crystal, space group, system, functional, remark, result, experiment
Hf3Zr2S9Te, Cm, "2D sheet, number of layers: 1", r2SCAN+rVV10, -, ionisation energy 5.5 eV, -
tetragonal GeP, I4mm, -, r2SCAN, -, V/N 18 Å3/atom, "GeP (C2/m): volume = 20.75 Å³/atom (90 K, diffraction)"
BiIn3S6, P21/m, "(010) surface, 7.7 Å film", HSE06, -, calculated Eg^dir 2.264 eV, -
Ga2AlNP2 (1 0 0) surface, I-4m2, film 7.3 angstroms in thickness, r2SCAN, -, EA 4.3 eV, -
Ra2ZnTeO6, Fm-3m, "substitutional Ga on the Zn site (Ga_Zn), site fraction 1/4", PBEsol, -, calculated E_LUMO − E_HOMO 0.000 eV, -
Mg5Rh6Sn (0 1 0) surface, Cmmm, film 6.6 angstroms in thickness, HISS, doubtful, electronic DOS in a window of about ±0.2 eV centered on the Fermi energy 0.324 states/eV per atom, -
YAlSi, P-62m, -, r2SCAN, -, V/N 19 Å3/atom, YAlSi (Cmcm): volume = 19.57 Å³/atom (diffraction)
Cd4Hg3S6Se, P1, -, r2SCAN+D3(BJ)-ATM, -, calculated maximum bandgap in the neighbourhood of the Fermi energy 0.546 eV; calculated E_LUMO − E_HOMO 0.546 eV, -
Fr2ZnTe2, C2/c, "substitutional As on the Te site (As_Te), site fraction 1/12", r2SCAN, -, substitution energy E_sub 1.9 eV, -
NbRh3, Pm-3m, "Si substituting for Rh, 8.33% Si", PBEsol, -, cell length a 3.843 Å; mean dopant-site bond length (CN = 12) 2.715 Å; atomic volume change ΔΩ/Ω0 -0.229 %, -
Mn5Fe7Co2Ge2, Pm, -, HISS, -, calculated electronic band gap 0.0 eV, -
LaGa4Al (1 1 0) surface, Cmcm, film 4.3 angstroms in thickness, SG4, -, work function Φ 3.2 eV, -
Yb5Ag3, Fmmm, "substitutional Y on the Yb site (Y_Yb) (9-fold site), site fraction 1/20", PBEsol, doubtful, substitution energy E_sub 0.1 eV, -
CaFe2Si2, Fmmm, -, PBEsol+U+SOC, -, electronic DOS in a window of about ±0.4 eV centered on the Fermi energy 0.889 states/eV per atom; maximum spin magnetic moment on a single atom 0.714 Bohr magnetons; largest magnitude of the atomic orbital moment μL 0.020 Bohr magnetons, -
TaWMo2, P4/mmm, "neutral W on the Mo site (W_Mo), supercell size: 32 atoms, reference: pure elements", HSE06, doubtful: it includes the strain energy of another functional's geometry, formation enthalpy 0.1 eV, -
Cd2ZnS3 (0 1 0) surface, Pmn21, film 12.1 angstroms in thickness, GAM, -, EA 4.0 eV, -
RuRh4 (10-11) surface, R-3m, film 6.9 angstroms in thickness, r2SCAN+SOC, -, specific surface energy 2.7 J m-2, -
Sc9ZrIn2, P4/mmm, "substitutional Hf on the Sc site (Hf_Sc) (site 2 of 4), 11.1% Hf-doped", LDA, -, electronic DOS in a window of about ±0.4 eV centered on the Fermi energy 1.346 states/eV per atom, -
Sc2HfZr5N8, I4/mmm, -, PBEsol, -, V/N 12 Å3/atom, -
CrPS4, C2/m, -, HSE06, -, maximum spin magnetic moment on a single atom 3.011 Bohr magnetons, "ordered moment = 2.8 μB (for Cr, give or take 0.1, at 3 K, by neutron diffraction, on a powder)"
TiNbO4 (1 1 0) surface, I41md, film 7.1 angstroms in thickness, r2SCAN, -, work function Φ 4.4 eV, -
Ga2MnWO8, Cmmm, "(010) surface, 10.0 Å film", PBEsol+U, -, net spin moment 0.2 μB per atom, -
Cu2CoTi3S8, R-3m, "Br substituting for S (next to 1 Cu and 3 Ti), 1 in 16", r2SCAN+rVV10, -, electronic DOS in a window of about ±0.4 eV centered on the Fermi energy 0.331 states/eV per atom; spin polarisation in the vicinity of the Fermi level -16.13 %; total magnetic moment per cell 1.49 Bohr magnetons; maximum spin magnetic moment on a single atom 1.951 Bohr magnetons, -
Fe4Co3 (0001) surface, R-3m, film 11.3 angstroms in thickness, v2-sregTM, -, net spin moment 2.4 μB per atom, -